{"compound": "Ir2Ti3Si3", "space_group": "Cmcm", "system": "substitutional copper on the iridium site (CuIr), 1/12 substitution", "method": "SevenNet-0 (machine-learned potential)", "ΔE_sub [eV]": 1.2}
{"compound": "Sn3Ga3Au4", "space_group": "P3m1", "system": "neutral vacant gold site (VAu) (site 4 of 4), 40-site supercell, all Δμ = 0 relative to the elemental phases", "method": "r2SCAN", "remark": "doubtful", "defect formation enthalpy ΔH_f [eV]": 0.8}
{"compound": "Pd3Zr2Te10", "space_group": "P-1", "method": "r2SCAN+rVV10", "D(E) averaged from about 0.4 eV below to about 0.4 eV above E_F [states/eV per atom]": 0.451}
{"compound": "Ni4Sn2SeS5", "space_group": "Cm", "method": "PBEsol", "average distance between Se and its 3 nearest neighbours [Å]": 2.378, "average distance between S and its 3 nearest neighbours [Å]": 2.245}
{"compound": "L10 IrNb", "system": "substitutional palladium on the niobium site (PdNb), 1/16 substitution", "method": "r2SCAN", "lattice constant a [Å]": 2.865, "cell length c [Å]": 3.847, "doped-site bond distance d_avg, averaged over the 12 nearest neighbours [Å]": 2.762, "per-atom volume change ΔV/V_0 [%]": -0.319}
{"compound": "Mo2SiGe3", "space_group": "Cm", "system": "neutral vacant germanium site (VGe) (next to 5 Ge and 5 Mo), calculated in a cell of 36 atoms", "method": "r2SCAN+SOC", "D(E) averaged from about 0.4 eV below to about 0.4 eV above E_F [states/eV per atom]": 0.356}
{"compound": "HgGeSe", "space_group": "P21/m", "system": "(010)-oriented surface, 9.9 Å thick", "method": "HSE06", "calculated smallest direct gap [eV]": 0.992}
{"compound": "Cu4NaK3S4", "space_group": "C2/m", "method": "PET-MAD-S 1.6+D3(BJ) (machine-learned potential)", "formation energy from the elements [eV/atom]": -0.9}
{"compound": "ZrW2", "space_group": "P63/mmc", "method": "PBEsol", "cell volume per atom [Å³/atom]": 18, "experiment": "ZrW2 (Fd-3m): volume = 18.51 Å³/atom (diffraction)"}
{"compound": "pseudowollastonite-type strontium metasilicate", "system": "substitutional gallium on the silicon site (GaSi) (site 2 of 2), 1/6 substitution", "method": "TM", "net spin magnetisation per cell [μ_B]": 1, "maximum atom-resolved spin moment [μ_B]": 0.217}
{"compound": "KRbH2I4", "space_group": "I422", "method": "AM05", "effective mass of electrons [m0]": 0.31}
{"compound": "Na2FrP", "space_group": "Pmmn", "system": "(100)-oriented surface, 7.4 Å thick", "method": "r2SCAN+D4", "specific surface energy [J m-2]": 0.5}